Computed values

Task: estimate the r2SCAN+U result for HgGa2CrCl8 in P-4.
Answer: cell volume per atom 29.5 Å^3/atom

Q: What does DFT (r2SCAN) give for Tb₆Co₂Ga in Immm, orthorhombic (remark: 4f moments left out)?
A: The largest local moment is 1.01 Bohr magnetons, the saturation magnetisation μ_0M_s is 0.00 T, the absolute DOS spin polarization at EF is 0.0 % and the energy of the lowest non-ferromagnetic order relative to the ferromagnetic state is -6 meV per magnetic atom.

Task: estimate the HSEsol result for RbNbBr₆ in F4̄3m, cubic.
Answer: calculated lowest direct bandgap 2.31 eV, ρ 3.77 g/cc and decomposition energy (negative if stable) 5 meV atom⁻¹

Task: estimate the hybrid DFT (HSE06) result for KBS₂ in C2/c, monoclinic.
Answer: calculated electronic band gap 3.63 eV

Task: estimate the hybrid DFT (HSE06) result for Ba2AsF in R-3m.
Answer: calculated lowest direct bandgap 1.77 eV

Task: estimate the r2SCAN+U+rVV10 result for AgMnBr₄ in P2₁/c, monoclinic.
Answer: heat of formation -0.76 eV per atom

Q: What does DFT (r2SCAN) give for K2PdAs2 in Cmcm?
A: The largest local moment is 0.10 Bohr magnetons, the saturation magnetisation μ_0M_s is 0.04 T, the absolute DOS spin polarization at EF is 39 % and the energy of the lowest non-ferromagnetic order relative to the ferromagnetic state is 8 meV per magnetic atom.

Q: What does hybrid DFT (HSE06) give for ScHfTi₂N₅ in Cm, monoclinic?
A: The calculated electronic band gap is 1.69 eV.

Task: estimate the DFT (r2SCAN) result for Ca₃Sn in Pm3̄m, cubic.
Answer: ρ 3.18 g/cc, atomisation energy per atom 2.90 eV per atom and DOS(EF) 0.086 per eV per atom

Task: estimate the r2SCAN+rVV10 result for kagome metal CsTi₃Bi₅.
Answer: calculated electronic band gap 0.00 eV

Task: estimate the hybrid DFT (HSE06) result for Al₃HTe₄ in Cm, monoclinic (spin-paired calculation).
Answer: cell volume per atom 32.0 Å^3/atom

Task: estimate the DFT (r2SCAN) result for LuAgIn in P6̄2m, hexagonal.
Answer: elastic shear modulus 42 GPa and modulus of elasticity in tension 108 GPa

Task: estimate the DFT (r2SCAN) result for Fe₈AlGe₃ in Pmm2, orthorhombic.
Answer: magnetic moment 1.64 μ_B/atom

Task: estimate the r2SCAN+D4 result for Bi₂O₂S in Pnma, orthorhombic.
Answer: ρ 9.04 g/cc and decomposition energy (negative if stable) -37 meV atom⁻¹

Q: What does r2SCAN+rVV10 give for KNaAs₂Te₂O₁₂ in P312, trigonal?
A: The compression modulus is 75 GPa.

Q: What does r2SCAN+U give for Na₃CuFe₂O₆ in C2/m, monoclinic?
A: The cell volume per atom is 10.4 Å^3/atom.

Task: estimate the DFT (r2SCAN) result for RaRu₂O₆ in Fd3̄m, cubic.
Answer: heat of formation -1.59 eV per atom

Task: estimate the r2SCAN+rVV10 result for Cs₂ZrCl₄F₂ in C2/m, monoclinic.
Answer: cell volume per atom 28.9 Å^3/atom

Q: What does a learned potential, on a structure that the potential relaxed and DFT didn't give for LiNiCuSb in F-43m?
A: The MLIP-relaxed volume (no DFT relaxation) is 13.78 Å^3/atom, the formation energy from a machine-learning potential on its own relaxed structure without DFT relaxation is -0.291 eV per atom and the energy relative to competing phases from a machine-learning potential, on a geometry optimized with the potential but not with DFT is 80 meV atom⁻¹.

Q: What does DFT (PBE) give for BaHgO2 in R-3m?
A: The heat of formation is -1.66 eV per atom.

Q: What does DFT (PBE) give for Li₂MnAlTe₄ in I4̄, tetragonal?
A: The heat of formation is -0.52 eV per atom.

Q: What does r2SCANh give for WSb2O6 in P-1?
A: The calculated electronic band gap is 2.49 eV.
In the lab, WSb2O6 (P-1) shows a band gap of 2.42 eV (nanostructure, UV-vis absorption edge of a suspension).

Q: What does DFT (r2SCAN) give for ThCo2P2 in P4/nmm (remark: the magnetic order is undecided)?
A: The largest local moment is 0.91 Bohr magnetons, the saturation magnetisation μ_0M_s is 0.00 T, the absolute DOS spin polarization at EF is 0.0 % and the energy of the lowest non-ferromagnetic order relative to the ferromagnetic state is -1 meV per magnetic atom.

Task: estimate the DFT (PBE) result for NbN in P6₃/mcm, hexagonal.
Answer: magnetic moment 0.00 μ_B/atom

Q: What does DFT (PBE) give for Li₂(N₃)Cl in P4̄m2, tetragonal?
A: The compression modulus is 24 GPa.

Q: What does DFT (r2SCAN) give for Ba₂Bi₂MnO₆ in Imm2, orthorhombic?
A: The largest local moment is 3.42 Bohr magnetons, the saturation magnetisation μ_0M_s is 0.00 T, the absolute DOS spin polarization at EF is 0.0 % and the energy of the lowest non-ferromagnetic order relative to the ferromagnetic state is -12 meV per magnetic atom.

Q: What does DFT (PBE) give for D03 YMg₃?
A: The elastic shear modulus is 26 GPa and the modulus of elasticity in tension is 64 GPa.

Task: estimate the rev-vdW-DF2 result for AlOBr in Pmmn, orthorhombic.
Answer: magnetic moment 0.00 μ_B/atom

Q: What does DFT (r2SCAN) give for Ag₂MnTe₂ in Cc, monoclinic?
A: The cell volume per atom is 27.0 Å^3/atom.

Task: estimate the DFT (r2SCAN) result for CaIrSb in P6̄2m, hexagonal.
Answer: ρ 9.24 g/cc, atomisation energy per atom 4.61 eV per atom and DOS(EF) 0.37 per eV per atom

Task: estimate the G₀W₀@r2SCAN (with r2SCAN's spin-orbit coupling added) result for PbBrCl in Pnma, orthorhombic.
Answer: calculated lowest direct G₀W₀ quasiparticle gap including SOC 4.56 eV and calculated ΔEg (direct minus fundamental, SOC-corrected G0W0) 0.20 eV

Task: estimate the DFT (r2SCAN) result for La₉Co₂N₉ in I4/mmm, tetragonal.
Answer: heat of formation -1.34 eV per atom